DFT results

Crystal, Symmetry, System, Functional, Remark, Result, observed
hexagonal ordered GaTe0.5Se0.5, "P-6m2, hexagonal", at 3 GPa, r2SCAN+D3(BJ), -, calculated minimum direct energy gap 0.645 eV, "GaTe0.5Se0.5 (alloy, monoclinic, C2/m): band gap 1.8 eV (nanostructure, photoluminescence)"
tetragonal Zn2AgAu, "P4/mmm, tetragonal", -, MACE-MPA-0 (machine-learned potential), -, bulk modulus B0 95 GPa, -
GaTe, -, "nanosheet, +3% in-plane biaxial strain", DFT (PBEsol), -, strain-induced change in total energy 13.37 meV per atom; mean in-plane 2D stress (positive = tensile) 1.978 N/m, -
cubic Hf2SrBaO6, "Fm-3m, cubic", -, DFT (PBE), doubtful, orientationally averaged effective hole mass (harmonic average) 1.239 m_e, -
FeMn2Ni4, R-3m, on the lattice of FePt2Ni4, DFT (PBE), -, mean NN distance 2.571 angstrom; average distance from the Mn site to its 12 nearest neighbors 2.638 angstrom, -
tetragonal SnZrBa2O6, "P4/mmm, tetragonal", -0.5% (001) biaxial strain, rigid-ion Morse (force field), without LO-TO splitting, top zone-centre optical mode 876 cm⁻¹, -
ScTiO3, R-3c, -, HSE06+D3(BJ), -, largest atomic spin magnetic moment 0.642 Bohr magnetons, -
trigonal In2AuNi2, "P3m1, trigonal", -, rev-vdW-DF2, doubtful: it includes the strain energy of another functional's geometry, ΔEf -0.14 eV per atom, -